[PET-OMat-S+D3(BJ) (machine-learned potential)] monoclinic GaIn₅Se₅S (No. 8): E_f = -0.5 eV atom⁻¹
[DFT-PBE] InAlO3 (C2/m): E_f = -2.2 eV atom⁻¹
[DFT-PBE] cubic ReSTe (No. 216): E_f = -0.4 eV atom⁻¹
[DFT (LDA)] rhombohedral Al₃Ga₂As₅ (No. 160) (remark: doubtful: it includes the strain energy of another functional's geometry): E_f = -0.4 eV atom⁻¹
[PBE+D3(BJ)] rhombohedral ReLi₂Cl₆ (No. 148), 2D form, 1-layer-thick film: E_f = -1.3 eV atom⁻¹
[PET-MAD-S 1.6 (machine-learned potential)] orthorhombic SnPb₄SeS₄ (No. 44): E_f = -0.6 eV atom⁻¹
[DFT-PBE] KInSe2 (I-42d): E_f = -0.9 eV atom⁻¹
[DFT-PBEsol] orthorhombic Ga₂PAs (No. 26): E_f = -0.3 eV atom⁻¹
[DFT-PBE] orthorhombic ZnSiN2 (Pna21): E_f = -0.8 eV atom⁻¹
[optB88-vdW] Sc3Al2InN6 (C2/m) (remark: doubtful: it includes the strain energy of another functional's geometry): E_f = -1.4 eV atom⁻¹
[vdW-DF-C09] tetragonal Pb₂Mg₂Ba (No. 129) (remark: doubtful: it includes the strain energy of another functional's geometry): E_f = -0.4 eV atom⁻¹
[DFT-PBEsol] Ga3AlN4 (Pm): E_f = -0.8 eV atom⁻¹
[DFT-PBE] trigonal Nb₅SiC₆ (No. 157): E_f = -0.3 eV atom⁻¹
[PET-OMAD-S (machine-learned potential)] Si3Ge (Cc): E_f = 0.1 eV atom⁻¹
[DFT-PBEsol] MoAlB MAB phase (Cmcm): E_f = -0.5 eV atom⁻¹ [experimental value: formation enthalpy -0.456 eV/atom (layered orthorhombic MoAlB, ceramic, 298 K, thermal analysis and calorimetry with literature data for MoB and Al)]
[DFT (LDA)] 1T-titanium ditelluride: E_f = -0.7 eV atom⁻¹ [experimental value: formation enthalpy -50.9 kcal/mol]